Computed values

MS-PBEl run on ZrTiIr4Cu2 (space group P4/mmm), 2 + 2 superlattice (remark: doubtful: the average over energy may be far from the value at the Fermi level itself, and can even change the other way) finished: DOS near EF (about ±0.4 eV) = 0.719 states/eV per atom
GGA-PBEsol run on LaAgCdP₂ (space group P3m1, #156) finished: E_form = -0.72 eV atom⁻¹
GGA-PBEsol run on Zr2Cu2SnSiP2 (space group P-4m2) finished: DOS near EF (about ±0.4 eV) = 0.202 states/eV per atom
PET-OMat-S (machine-learned potential) run on Ti₃MoCu₂ (space group P4/mmm, #123) finished: K0 = 132 GPa
MACE-MPA-0 (machine-learned potential) run on WRe₄Al (space group F-43m, #216) finished: E_form = 0.25 eV atom⁻¹
MACE-MPA-0 (machine-learned potential) run on VPdIr₂Pt₂ (space group C2/m, #12), 1/1 SL finished: E_form = -0.17 eV atom⁻¹
rVV10 run on USbAsO₆ (space group Cm, #8), 1/1 SL finished: cell volume per atom = 14.7 A^3/atom
GLLB-SC run on ZrSnSe4 (space group I-4) (remark: doubtful) finished: harmonic average of the effective mass of holes over crystal directions = 0.756 m_0
GGA-PBEsol run on CuAgAl₂O₄ (space group R-3m, #166), 2/2 SL finished: E_form = -2.07 eV atom⁻¹
r2SCAN+D3(BJ) run on CdCN₂ (space group R-3m, #166) finished: median optical excitation energy = 7.500 eV
TM run on Sc₃Zr (space group P2₁/m, #11) finished: calculated band gap Eg = 0.00 eV
M06-SX run on ZrTaSeTe₃ (space group P3m1, #156) finished: DOS near EF (about ±0.4 eV) = 0.299 states/eV per atom
HSE12s run on Ir₂Rh₄Al₃Ga₃ (space group Pmmm, #47), 2/2 SL finished: cell volume per atom = 13.2 A^3/atom
DFT-LDA run on Nb₂Ti₂MoWCo₂ (space group Pma2, #28), 2/2 SL (remark: doubtful: it includes the strain energy of another functional's geometry) finished: E_form = -0.15 eV atom⁻¹
PET-OMat-S (machine-learned potential) run on Fe2NiGa (space group F-43m) finished: cell volume per atom = 11.9 A^3/atom [experimental value: Fe2NiGa (Fm-3m): volume 12.07 Å³/atom (diffraction)]
GGA-PBEsol run on KNaIn₂As₂ (space group P2₁/m, #11), 2/2 SL (remark: doubtful) finished: harmonic average of the effective mass of holes over crystal directions = 0.713 m_0